Calculated properties

## Cd4HgTe5 (I-4m2)
DFT-PBEsol results
remark: without LO-TO splitting
highest-frequency Γ mode without LO–TO splitting: 157 cm^-1

## MgZnInSn (P3m1)
DFT-HSE06 results
volume per atom: 24.5 Å³ per atom

## rock-salt SrSe (Fm-3m)
LDA (VWN) results
theoretical energy band gap: 2.08 eV
experiment: band gap 3.81 eV (NaCl type, single crystal, 2 K, indirect, X conduction band to Γ valence band)

## hexagonal Hf2CSb (P63/mmc, No. 194)
WC results
remark: doubtful: it includes the strain energy of another functional's geometry
formation energy: -0.84 eV/atom

## GeSb2Te4 (R3m), -1% biaxial strain in the (0001) plane
r2SCAN+rVV10 results
remark: without LO-TO splitting
highest-frequency Γ mode without LO–TO splitting: 191 cm^-1
experiment: GeSb2Te4 (alloy, R-3m): highest zone-centre phonon 172.5 cm⁻¹ (film, Raman scattering at 633 nm)

## rhombohedral Mo3CP2 (R32, No. 155)
OFR2 results
volume per atom: 13.0 Å³ per atom

## monoclinic MgZnHg4Se4Te2 (Cm, No. 8)
DFT-r2SCAN results
remark: doubtful: the gap is so narrow that the bands may be inverted
hole effective mass (harmonic mean over directions): 0.095 m0

## orthorhombic HfNb3Sn2 (Amm2, No. 38)
PET-OMat-S (machine-learned potential) results
remark: without LO-TO splitting
highest-frequency Γ mode without LO–TO splitting: 202 cm^-1

## orthorhombic HfNbTi2C4 (Pmm2, No. 25)
DFT-PBEsol results
bulk modulus B_0: 274 GPa

## hexagonal Ca3Al4Sn2 (P-62m, No. 189)
SCAN+rVV10 results
remark: doubtful
DOS within ~0.2 eV of E_F: 0.295 states/eV per atom

## orthorhombic NiS2 (Pnnm, No. 58), on the lattice of NiSe2
DFT-PBEsol results
lowest optical phonon frequency at Γ (imaginary shown as negative): 71.06 cm^-1

## Hf2N2AtBr (C2/c)
rVV10 results
hole effective mass (harmonic mean over directions): 0.426 m0
polycrystalline shear modulus in the Voigt-Reuss-Hill approximation: 24.07 GPa
Hill-averaged Young's modulus: 60.53 GPa
maximum zone-centre vibrational frequency of the computational cell: 754.3 cm^-1
excess enthalpy over a mechanical mixture of Pmmn HfNAt and Pmmn HfNBr: -3.187 meV per atom
Poisson's ratio (Hill): 0.257

## tetragonal LiLa2AgO2Se2 (P-4m2, No. 115)
MGGAC results
electron effective mass: 0.42 m0

## monoclinic Cd3PbSn2S6 (Pm, No. 6)
DFT-PBEsol results
Debye temperature Θ_D from the average sound velocity: 229.2 K

## YPt (P63/mmc)
DFT (LDA) results
remark: doubtful: it includes the strain energy of another functional's geometry
formation energy: -1.19 eV/atom
experiment: YPt (phase not stated): formation enthalpy -208 kJ/mol (298 K, high temperature calorimetry)

## cubic CaMnCr4Se8 (F-43m, No. 216)
DFT-HSE06 results
maximum site-projected spin moment: 4.559 Bohr magnetons

## monoclinic BeAg2IBr3 (Cm, No. 8)
DFT-r2SCAN results
formation energy: -0.78 eV/atom

## orthorhombic Ge2SiN4 (Imma, No. 74)
DFT-r2SCAN results
lowest optical phonon frequency at Γ (imaginary shown as negative): 183.4 cm^-1
κ_l,avg (300 K): 56.96 W/(m K)
average κ_L at room temperature (isotopically pure): 61.03 W/(m K)

## triclinic C5H3ClN2O2 (P1, No. 1), at 6 GPa
DFT (LDA) results
theoretical energy band gap: 1.80 eV

## EuGe2-type BaSi2, -0.8% uniaxial strain along [11-20]
DFT-HSE06 results
DOS within ~0.2 eV of E_F: 0.224 states/eV per atom
average Fermi velocity: 6.249 10⁵ m/s

## Mg2Zn2S3Te (R3m), +1.5% biaxial strain in the (0001) plane
PBEsol+D3(BJ) results
volume per atom: 22.8 Å³ per atom

## orthorhombic V3Ag (Cmmm, No. 65)
vdW-DF3-opt1 results
theoretical energy band gap: 0.00 eV

## orthorhombic Rb2Au2SeS3 (Amm2, No. 38)
DFT (LDA) results
formation energy: -0.64 eV/atom

## rhombohedral CaZn3O4 (R3m, No. 160)
DFT-PBEsol results
lowest optical phonon frequency at Γ (imaginary shown as negative): 36.76 cm^-1

## tetragonal NaLiCuPS4 (I-4, No. 82), -0.8% biaxial strain in the (001) plane
DFT-PBEsol results
volume per atom: 19.1 Å³ per atom

## PbBrI (R-3m)
r2SCAN+D3(BJ) results
volume per atom: 39.2 Å³ per atom

## orthorhombic Ti2RuSi2 (Immm, No. 71), -0.8% biaxial strain in the (001) plane
PET-OMat-S (machine-learned potential) results
volume per atom: 14.7 Å³ per atom

## tetragonal Mo2Ag2Cu (I4mm, No. 107)
PET-OMat-S (machine-learned potential) results
bulk modulus B_0: 156 GPa

## Al4Se3S2 (C2/m)
MACE-MPA-0 (machine-learned potential) results
remark: without LO-TO splitting
highest-frequency Γ mode without LO–TO splitting: 329 cm^-1

## triclinic Ta4Co7Rh (P-1, No. 2)
DFT-PBEsol results
formation energy: -0.25 eV/atom

## trigonal Pb3Hg3S4Se2 (P3m1, No. 156)
DFT-r2SCAN results
electron effective mass: 0.17 m0

## K2CsOBr (P4/mmm)
DFT-r2SCAN results
hole effective mass (harmonic mean over directions): 0.915 m0
polycrystalline shear modulus in the Voigt-Reuss-Hill approximation: 11.53 GPa
Hill-averaged Young's modulus: 29.05 GPa
elastic stiffness coefficient c11: 44.52 GPa
elastic stiffness coefficient c12: 13.79 GPa